DFT results

Calculations on HgN2 in C2/m (at 1 GPa) with DFT (PBEsol) yield a cell length a of 3.324 Å, a b of 5.424 Å, a unit-cell parameter c of 6.982 Å, a theoretical density of 6.053 g/cc, a ⟨dNN⟩ of 1.795 Å and a shortest Hg–X distance (X in the first shell) of 3.181 Å.
Calculations on Sc4YN5 in R-3m (+2% uniaxial strain along [1-100]) with r2SCAN meta-GGA yield a cell length a of 3.291 Å, a unit-cell parameter c of 39.63 Å, a theoretical density of 4.595 g/cc, a ⟨dNN⟩ of 2.284 Å, a shortest Sc–X distance (X in the first shell) of 2.274 Å and a maximum first-shell Sc–neighbour separation r_max of 2.315 Å.
With r2SCAN meta-GGA, we obtain for SnMg4SiO8 in P3m1 a cell length a of 6.014 Å, a unit-cell parameter c of 5.013 Å, a theoretical density of 3.935 g/cc, a ⟨dNN⟩ of 1.857 Å, a shortest O–X distance (X in the first shell) of 1.645 Å and a maximum first-shell O–neighbour separation r_max of 2.119 Å.
Calculations on Ga4Se3S in P6_3mc (at 6 GPa) with HSE06+D3 yield a cell length a of 3.609 Å, a unit-cell parameter c of 29.80 Å, a theoretical density of 5.414 g/cc, a ⟨dNN⟩ of 2.377 Å, a shortest Ga–X distance (X in the first shell) of 2.319 Å and a maximum first-shell Ga–neighbour separation r_max of 2.400 Å.
Experimentally, NiTaTe5 (Cmcm) has a = 3.667, b = 13.172, c = 15.142 Å (X-ray diffraction, on the paper's own axes). With r²SCAN+rVV10, we obtain for NiTaTe5 in Cmcm a cell length a of 3.684 Å, a b of 13.45 Å, a unit-cell parameter c of 15.09 Å, a theoretical density of 7.798 g/cc and a ⟨dNN⟩ of 2.637 Å.
Calculations on LaHI2 in P63/mmc with rev-vdW-DF2 yield a cell length a of 4.203 Å, a unit-cell parameter c of 15.46 Å, a theoretical density of 5.528 g/cc and a ⟨dNN⟩ of 2.845 Å.
With HSE06 hybrid DFT, we obtain for tribarium tungstate (Ba3WO6) in Fm-3m (at 10 GPa) a cell length a of 8.611 Å, a theoretical density of 7.197 g/cc, a ⟨dNN⟩ of 2.177 Å, a shortest W–X distance (X in the first shell) of 1.893 Å, a maximum first-shell W–neighbour separation r_max of 1.893 Å and a volume strain εV of -7.486 %.
In the lab, C50H48N6O2 (P-1) shows a = 10.006, b = 10.014, c = 11.649 Å (100 K, X-ray diffraction, on the paper's own axes). Calculations on C50H48N6O2 in P-1 with rVV10 yield a cell length a of 9.765 Å, a b of 10.11 Å, a unit-cell parameter c of 11.51 Å, a theoretical density of 1.278 g/cc and a ⟨dNN⟩ of 1.141 Å.